DFT results

At the Tersoff (force field) level, monoclinic Si3C (C2/m, No. 12) shows a cell volume per atom of 14.5 Å3/atom.
At the PET-OMat-S (machine-learned potential) level, monoclinic KRbLaBiSe4 (P2/m, No. 10) shows a heat of formation of -1.30 eV atom⁻¹.
According to OFR2, InB3As4 (Cm) has a cell volume per atom of 16.9 Å3/atom.
At the MACE-MPA-0 (machine-learned potential) level, BaCa2Al (P4/mmm) shows a cell volume per atom of 37.5 Å3/atom.
At the HSE06 level, tetragonal Zr5Ga (P4/mmm, No. 123) shows a bulk elastic modulus of 90 GPa.
At the HSE06+D3(BJ) level, Ti2SSe3 (Pm) (-1.5% uniaxial strain along [100]) shows a N(E) within ~0.2 eV of EF of 0.104 states/eV per atom, an E_strained − E_unstrained of 0.901 meV/atom and a uniaxial stress σ (positive in tension) of -0.964 GPa.
At the PBEsol level, orthorhombic Ta3B4 (Immm, No. 71) shows a N(E) within ~0.4 eV of EF of 0.267 states/eV per atom.
According to PBEsol, rhombohedral Ir2O3 (R-3c, No. 167) has a bulk elastic modulus of 271 GPa.
According to PBEsol, chalcopyrite CuGaSe2 has a lowest ω_opt(Γ) (< 0 if imaginary) of 63.24 cm-1, an average κL at 300 K of 9.393 W/mK, a κph(300 K) perpendicular to the c axis of 9.371 W/mK, a c-axis phonon thermal conductivity κph at T = 300 K of 9.436 W/mK and a directionally averaged lattice thermal conductivity at 300 K without isotope scattering of 9.505 W/mK.
According to BEEF-vdW, tetragonal Hg3SeTe2 (I-4m2, No. 119) has a cell volume per atom of 36.2 Å3/atom.
At the rVV10 level, tetragonal AuPt2Zn (I-4m2, No. 119) shows a N(E) within ~0.2 eV of EF of 0.583 states/eV per atom and a ⟨vF⟩ of 4.295 10⁵ m/s.
According to DSH+SOC, cubic LaInF6 (Fm-3m, No. 225) ((001) in-plane biaxial strain of -1%) has a computed minimum vertical band gap of 12.88 eV.
According to LDA, orthorhombic InBPAs (Pmm2, No. 25) has a computed energy band gap of 0.00 eV.
At the HSEsol level, hexagonal LaCu2Si3 (P6/mmm, No. 191) shows a lowest ω_opt(Γ) (< 0 if imaginary) of 109.5 cm-1.
At the rVV10 level, CdI2-type SnSe2 (at a pressure of 2 GPa) shows a cell volume per atom of 25.7 Å3/atom. As measured, SnSe2 (P-3m1) at ambient pressure has a volume of 25.74 Å³/atom (diffraction).
According to AM05, quaternary Heusler MnCoNiSn ((001) in-plane biaxial strain of -1%) has a N(E) within ~0.2 eV of EF of 0.841 states/eV per atom, a ⟨vF⟩ of 3.345 10⁵ m/s, a spin polarization ratio near the Fermi energy of -42.47 %, a maximum site-projected spin moment of 3.320 μB, an E_strained − E_unstrained of -0.280 meV/atom and an avg. in-plane stress (+ = tension) of 0.286 GPa.
According to r2SCAN+D3(BJ), monoclinic MgV2O2F8 (C2/m, No. 12) (remark: doubtful: two programs disagree under rVV10) has a c lattice constant of 7.506 Å and an average V nearest-neighbor distance of 1.550 Å.
According to rVV10, orthorhombic HRhO2 (Pmn2_1, No. 31) has a heat of formation of -0.90 eV atom⁻¹.
According to r2SCAN, tetragonal HfSnS4 (I-4, No. 82) has a computed minimum vertical band gap of 2.053 eV.
At the r2SCAN level, MgTiRuIr (F-43m) (-1% biaxial strain in the (111) plane) shows a cell volume per atom of 14.4 Å3/atom.
At the r2SCAN level, HfZrMn4 (F-43m) (+1% uniaxial strain along [110]) shows a N(E) within ~0.2 eV of EF of 0.785 states/eV per atom, a spin polarization ratio near the Fermi energy of 40.85 % and a maximum site-projected spin moment of 2.362 μB.
According to PBEsol, tetragonal ordered CdSe0.125Te0.875 (P-4m2, No. 115) has a heat of formation of -0.40 eV atom⁻¹.
According to PBEsol, monoclinic Bi2Sn2O7 (C2/m, No. 12) (at a pressure of 12 GPa) has a cell volume per atom of 12.3 Å3/atom.
According to r2SCAN, ScGaN2 (R-3m) (+2% uniaxial strain along [0001]) has a computed energy band gap of 1.83 eV.